{"formula": "Ta6CN2", "sg": "P-3m1", "xc": "DFT (r2SCAN)", "magnetic moment [μB per atom]": 0.00}
{"formula": "La₃Au₄Si₄", "sg": "#71", "xc": "r²SCAN, Reuss's bound at 300 K", "r2SCAN Reuss-averaged bulk modulus at 300 K [GPa]": 97.6}
{"formula": "Na₂ReBr₆", "sg": "#148", "xc": "r²SCAN+rVV10", "enthalpy of formation [eV atom⁻¹]": -1.04}
{"formula": "Sr4CaPtPb2", "sg": "Fmmm", "xc": "DFT (r2SCAN)", "cell volume per atom [A^3/atom]": 34.8}
{"formula": "testibiopalladite (PdSbTe)", "xc": "DFT (PBE)", "mass per unit volume [g/cm3]": 8.07, "energy relative to competing phases [meV atom⁻¹]": -30, "atomisation energy per atom [eV atom⁻¹]": 3.30, "electronic DOS g(E_F) [per eV per atom]": 0.47}
{"formula": "CsMoF₄", "sg": "#10", "xc": "DFT (r2SCAN)", "E(lowest non-FM order) − E(FM) [meV per magnetic atom]": -174}
{"formula": "Li₂Fe₃NbO₈", "sg": "#9", "xc": "r²SCAN+U", "cell volume per atom [A^3/atom]": 10.6}
{"formula": "KIOF₄", "sg": "#1", "xc": "DFT (r2SCAN)", "magnetic moment [μB per atom]": 0.00}
{"formula": "SrPb₄Te₅", "sg": "#139", "case": "start: r²SCAN", "xc": "G0W0@r²SCAN", "smallest direct quasiparticle gap from G0W0 on top of r2SCAN [eV]": 1.59, "offset of the smallest direct gap above the band gap in G0W0 starting from r2SCAN [eV]": 0.00}
{"formula": "La₃Mg(111) slab", "sg": "#221", "xc": "DFT (r2SCAN)", "E_vac − E_F [eV]": 3.09}
{"formula": "SrCu₂GeS₄", "sg": "#40", "xc": "DFT (PBE)", "magnetic moment [μB per atom]": 0.00}
{"formula": "Ba₂Be₂O(BO₃)₂", "sg": "#149", "xc": "DFT (r2SCAN)", "cell volume per atom [A^3/atom]": 12.4}
{"formula": "Li₂SeO₄·H₂O", "sg": "#4", "xc": "DFT (PBE)", "magnetic moment [μB per atom]": 0.00}
{"formula": "Li₂SiAs₂", "sg": "#43", "xc": "DFT (r2SCAN)", "magnetic moment [μB per atom]": 0.00}
{"formula": "KZnAs", "sg": "#187", "xc": "HSEsol", "cell volume per atom [A^3/atom]": 26.0, "measured": "KZnAs (P63/mmc): volume = 26.43 Å³/atom (diffraction)"}
{"formula": "V₂GaB₂", "sg": "#59", "xc": "DFT (r2SCAN)", "bulk modulus [GPa]": 208}
{"formula": "HoSeF", "sg": "#129", "case": "compare: structure", "xc": "DFT-LDA", "remark": "4f levels left out", "DFT-LDA atomic volume [A^3/atom]": 16.25, "E_form calculated within the LDA [eV atom⁻¹]": -3.065}
{"formula": "Li₇Ti₂Ag₆", "sg": "#139", "xc": "DFT (r2SCAN)", "cell volume per atom [A^3/atom]": 16.5}
{"formula": "W₂P", "sg": "#129", "xc": "DFT (PBE)", "cell volume per atom [A^3/atom]": 14.9}
{"formula": "LaNiIr₃Be₄", "sg": "#123", "xc": "DFT (r2SCAN)", "enthalpy of formation [eV atom⁻¹]": -0.56}
{"formula": "L12 TiIr₃", "sg": "#221", "xc": "DFT (PBE)", "modulus of elasticity in shear [GPa]": 169.5, "Young's modulus [GPa]": 427}
{"formula": "LaPt₂Si₂", "sg": "#129", "xc": "DFT (PBE)", "magnetic moment [μB per atom]": 0.00}
{"formula": "NiGaF₆", "sg": "#2", "xc": "r²SCANh", "cell volume per atom [A^3/atom]": 10.9}
{"formula": "La₃ZrSb₅", "sg": "#193", "xc": "DFT-LDA", "cell volume per atom [A^3/atom]": 26.8}
{"formula": "Cs3EuAlTe4", "sg": "C2", "xc": "DFT (PBE)", "mass per unit volume [g/cm3]": 3.87, "atomisation energy per atom [eV atom⁻¹]": 2.94}
{"formula": "BeVO₂(AsO₄)", "sg": "#43", "xc": "hybrid DFT (HSE06)", "calculated direct band gap [eV]": 4.84}
{"formula": "NaBaVO₄", "sg": "#156", "xc": "r²SCAN+U", "magnetic moment [μB per atom]": 0.00}
{"formula": "Os₄Be₂Si₃", "sg": "#65", "xc": "DFT (r2SCAN)", "cell volume per atom [A^3/atom]": 11.8}
{"formula": "RbTl₃Br₄", "sg": "#221", "case": "no spin", "xc": "r²SCAN+rVV10", "modulus of elasticity in shear [GPa]": 7, "Young's modulus [GPa]": 19}
{"formula": "Mg₂Ru₃Sn", "sg": "#191", "xc": "the learned potential PET-MAD, at its own relaxed structure and not DFT's", "MLIP-relaxed volume [A^3/atom]": 18.77, "MLFF-predicted E_form after MLFF relaxation [eV atom⁻¹]": 0.104, "ΔE_MLIP vs. competing phases (all phases MLIP-relaxed) [meV atom⁻¹]": 251}
{"formula": "CuTa₃S₆", "sg": "#193", "xc": "r²SCAN+rVV10", "cell volume per atom [A^3/atom]": 17.5}
{"formula": "RbMo₃S₃", "sg": "#176", "xc": "DFT (PBE)", "cell volume per atom [A^3/atom]": 23.4}